First-principles data

crystal & symmetry & functional & volume [Å³ per atom] & experimental value \\
\hline
P4Se5S & No. 8 & r²SCAN+D4 & 22.4 & - \\
AuPt3 & No. 221 & EAM (force field) & 16.1 & - \\
TiCuRbP2 & No. 115 & MACE-MPA-0 (machine-learned potential) & 25.9 & - \\
TiAgTl2F6 & No. 225 & SevenNet-l3i5 (machine-learned potential) & 20.7 & - \\
GaIn2ScO6 & No. 146 & SevenNet-l3i5 (machine-learned potential) & 12.1 & - \\
GeSi5 & No. 156 & PBE & 21.0 & - \\
WSSe & No. 160 & CHGNet 0.3.0+D3(BJ) (machine-learned potential) & 18.5 & - \\
CuAgCl2 & No. 156 & GFN1-xTB (tight binding) & 23.7 & - \\
Zn2Cd2Se2STe & Pmm2 & Stillinger-Weber (force field) & 25.8 & - \\
TbN & Fm-3m & PET-OMat-S (machine-learned potential) & 15.1 & volume 15.01 Å³/atom (diffraction) \\
GaInSb2 & No. 8 & PET-OMat-S (machine-learned potential) & 26.4 & - \\
Hf4SeS7 & No. 156 & SevenNet-l3i5+D3(BJ) (machine-learned potential) & 22.0 & - \\
4H-silicon & - & GFN1-xTB (tight binding) & 22.0 & Si (Fd-3m): volume 20.02 Å³/atom (298 K, diffraction) \\
hcp ruthenium metal & No. 194 & PBEsol & 13.3 & volume 13.55 Å³/atom (diffraction) \\
NiFe5 & No. 166 & MEAM (force field) & 13.6 & - \\
chalcopyrite CuInS2 & I-42d & PBEsol & 20.8 & volume 21.22 Å³/atom (diffraction) \\